First-principles data

crystal & space group & system & theory & result & experiment \\
\hline
CaPtSi & P213 & (100) surface & r2SCAN & surface energy 1.4 J m-2 & - \\
Re$_3$Ni & P6$_3$/mmc & - & r2SCAN & V/N 14 Å3/atom & - \\
Ba$_2$AlNbO$_6$ & Fm$\bar{3}$m & - & r2SCAN & heat of formation -3.2 eV atom⁻¹ & - \\
NaSbSe2 & C2/c & - & HSE06 & computed smallest valence-to-conduction band separation at the same k-point 0.90 eV & NaSbSe2 (Fm-3m): band gap = 1.3 eV (298 K, approximate) \\
Na$_4$BeAs$_2$ & R$\bar{3}$m & - & HSE06 & computed smallest valence-to-conduction band separation at the same k-point 1.44 eV & - \\
LiMgSb & F$\bar{4}$3m & (110) surface plane & r²SCAN+rVV10 & surface energy 0.7 J m-2 & - \\
L10 PtHg & - & - & PBEsol with the coupling to phonons & γ 1.49 mJ/(mol K²) & - \\
Cs2SnF6 & P-3m1 & - & r2SCAN & static dielectric constant 6 & - \\
Li$_2$SiF$_6$ & P321 & - & HSE06, on the structure from r²SCAN+rVV10 & ε$_∞$ (HSE06) 1.92 & - \\
CeCoGe$_2$ & Cmcm & - & r2SCAN & density ρ 7.72 g/cm3; ΔE vs. competing phases -19 meV/atom; cohesive energy per atom 4.75 eV atom⁻¹; DOS(E$_F$) 0.83 per eV per atom & - \\
tetragonal Hg1 Sn1 Te4 Tl2 & I-42m & - & r²SCAN+rVV10 & V/N 33 Å3/atom & volume = 31.54 Å³/atom (175 K, diffraction) \\
eitelite Na$_2$Mg(CO$_3$)$_2$ & - & - & r2SCAN & phonon thermal conductivity κ$_{ph}$ in the direction where it is highest, from the Boltzmann equation with r2SCAN at 300 K 3.53 W/m·K; thermal-conductivity-weighted median phonon mean free path at 300 K from r2SCAN BTE calculations 8.0 nm; κ$_L$ (avg., isotopically pure, 300 K, r2SCAN-BTE) 3.26 W/m·K & - \\
rock-salt ThGe & - & - & r²SCAN+rVV10 & V/N 28 Å3/atom & volume = 27.63 Å³/atom (diffraction) \\
half-Heusler ScPtSb & - & - & HSE06+D3 & computed smallest valence-to-conduction band separation at the same k-point 1.79 eV; density ρ 9.90 g/cm3; ΔE vs. competing phases -273 meV/atom & - \\
YPd$_2$Al & Fm$\bar{3}$m & - & r2SCAN & pressure coefficient of the highest zone-center phonon frequency 3.51 cm⁻¹ per GPa; mode Grüneisen parameter of the highest-frequency zone-center phonon 1.89; pressure coefficient of the highest-frequency Raman mode 2.87 cm⁻¹ per GPa; γ$_{min}$ for Γ-point modes with ω > 50 cm⁻¹ 1.89; bulk modulus B under hydrostatic conditions 120 GPa; highest Γ-point phonon frequency without LO–TO splitting 224 1/cm & - \\
Zn$_3$BeSe$_4$ & P$\bar{4}$3m & - & r²SCAN+rVV10 & density ρ 5.15 g/cm3; ΔE vs. competing phases 16 meV/atom; cohesive energy per atom 3.31 eV atom⁻¹ & - \\
Hf$_2$AuH$_2$ & I4/mmm & - & r2SCAN & magnetization M 0.0 μB/atom & - \\
KMgAs & P6$_3$/mmc & - & r2SCAN & high-frequency dielectric constant 6.15 & - \\
CaSnF$_6$ & Fm$\bar{3}$m & - & r2SCAN & V/N 19 Å3/atom & - \\
RbSrAs & P4/nmm & - & r2SCAN & heat of formation -1.0 eV atom⁻¹ & - \\
Zr2PdH2 & I4/mmm & - & r2SCAN & density ρ 7.48 g/cm3; ΔE vs. competing phases 61 meV/atom; cohesive energy per atom 4.62 eV atom⁻¹; DOS(E$_F$) 0.68 per eV per atom & - \\
L21 ScAu$_2$Al & - & - & PBEsol, Reuss's bound at 300 K & B$_R$ (300 K, PBEsol) 123 GPa & - \\
TmPt$_2$Si$_2$ & I4/mmm & - & r2SCAN & signed spin polarisation of the current (majority +, minority −) 0.0 %; minimum plasma energy ħω_p over all directions 4.84 eV; largest plasma energy ħω_p along any direction 5.90 eV; ρ$_{0λ}$ 11.1 10⁻¹⁶ Ω m²; ρ × λ (best axis) 9.1 10⁻¹⁶ Ω m²; highest ρλ among the transport axes 12.5 10⁻¹⁶ Ω m² & - \\
ScOBr & P4/nmm & - & r²SCAN+D4 & heat of formation -3.0 eV atom⁻¹ & - \\